Simulation summary

Calculations on BaCsSb (#129) with hybrid DFT (HSE06) yield a theoretical direct band gap of 1.68 eV. When CdS (P63mc) is measured, the band gap is 2.4 eV (295 K) and the density is 4.87 g/cm³. With HSEsol, we obtain for wurtzite CdS (P63mc) a theoretical direct band gap of 2.12 eV, a density of 4.87 g/cc and an E$_{hull}$ (compound itself excluded from the hull) of -414 meV/atom. With r²SCAN+U, we obtain for MoFe$_2$O$_6$ (#136) a theoretical direct band gap of 1.96 eV. Calculations on lithium cesium chromate (#216) with hybrid DFT (HSE06) yield a theoretical direct band gap of 4.49 eV. Calculations on PdAg$_2$Cl$_6$ (#149) with hybrid DFT (HSE06) yield a theoretical direct band gap of 1.03 eV. Calculations on GaBH$_4$Cl$_2$ (#11) with PBE+D3 yield a theoretical direct band gap of 4.72 eV. Calculations on TaSCl$_3$ (#7) with hybrid DFT (HSE06) yield a theoretical direct band gap of 3.16 eV. In the lab, NbCl5 (C2/m) shows a band gap of 2.7 eV. Calculations on NbCl5 (P-1) with r²SCAN+rVV10 yield a theoretical direct band gap of 2.57 eV. With r²SCAN+U, we obtain for WVSr$_2$O$_6$ (#87) a theoretical direct band gap of 1.00 eV. Measurements on AlPO4 (berlinite, P3121) find a density of 2.64 g/cm³ (natural crystal). Calculations on aluminum orthophosphate (#9) with r²SCAN0 yield a theoretical direct band gap of 8.64 eV, a density of 2.16 g/cc and an E$_{hull}$ (compound itself excluded from the hull) of 5 meV/atom. Calculations on Be$_2$NaRb$_3$F$_8$ (#164) with hybrid DFT (HSE06) yield a theoretical direct band gap of 9.15 eV. With DFT (r2SCAN), we obtain for InTlO$_2$Cl$_2$ (#25) a theoretical direct band gap of 2.13 eV. With DFT (PBE), we obtain for K3Bi4As3 (P-3) a theoretical direct band gap of 0.83 eV. With hybrid DFT (HSE06), we obtain for TiTe$_2$O$_6$ (#4) a theoretical direct band gap of 4.16 eV. Calculations on NbCoBa$_2$O$_6$ (#225) with DFT (r2SCAN) yield a theoretical direct band gap of 1.37 eV. Calculations on BrF3 (Cmc21) with r²SCAN+rVV10 yield a theoretical direct band gap of 2.97 eV. Calculations on V$_2$BeO$_6$ (#5) with hybrid DFT (HSE06) yield a theoretical direct band gap of 4.05 eV. With hybrid DFT (HSE06), we obtain for NaAgO2 (C2/m) a theoretical direct band gap of 2.66 eV. With DFT (PBE), we obtain for BiBaLi (#194) a theoretical direct band gap of 0.64 eV. With DFT (r2SCAN), we obtain for Ba2CuReO6 (I4mm) a theoretical direct band gap of 0.85 eV. With DFT (r2SCAN), we obtain for K2CuSe2 (Pmm2) (no spin) a theoretical direct band gap of 0.72 eV. With hybrid DFT (HSE06), we obtain for TlAu$_3$Cs$_2$As$_2$ (#166) a theoretical direct band gap of 1.43 eV. With DFT (r2SCAN), we obtain for TiYLiO$_4$ (#129) a theoretical direct band gap of 2.83 eV. Calculations on ordered Mg$_{0.8}$Cd$_{0.2}$S (#139) with HSEsol yield a theoretical direct band gap of 3.10 eV, a density of 3.45 g/cc and an E$_{hull}$ (compound itself excluded from the hull) of 34 meV/atom. Calculations on CuLa$_2$CsSe$_6$ (#15) with hybrid DFT (HSE06) yield a theoretical direct band gap of 1.53 eV. Calculations on ZnZrB$_2$O$_6$ (#163) with DFT (PBE) yield a theoretical direct band gap of 4.27 eV. Calculations on rubidium metazirconate (#12) with r²SCAN+rVV10 yield a theoretical direct band gap of 4.22 eV. With HSEsol, we obtain for AlInLi$_2$Te$_4$ (#82) a theoretical direct band gap of 2.74 eV, a density of 4.51 g/cc and an E$_{hull}$ (compound itself excluded from the hull) of -1 meV/atom. With DFT (r2SCAN), we obtain for In$_3$Y$_2$N$_5$ (#63) a theoretical direct band gap of 1.01 eV. Calculations on TiNa$_2$N$_2$ (#122) with hybrid DFT (HSE06) yield a theoretical direct band gap of 3.16 eV and a density of 2.93 g/cc. In experiments on Cu2BaGeS4 (P3121), the band gap is 2.49 eV (UV-vis diffuse reflectance). With hybrid DFT (HSE06), we obtain for Cu$_2$BaGeS$_4$ (#23) a theoretical direct band gap of 1.62 eV. Calculations on LiBeCO$_3$F (#9) with hybrid DFT (HSE06) yield a theoretical direct band gap of 8.10 eV, a density of 1.92 g/cc and an E$_{hull}$ (compound itself excluded from the hull) of 13 meV/atom.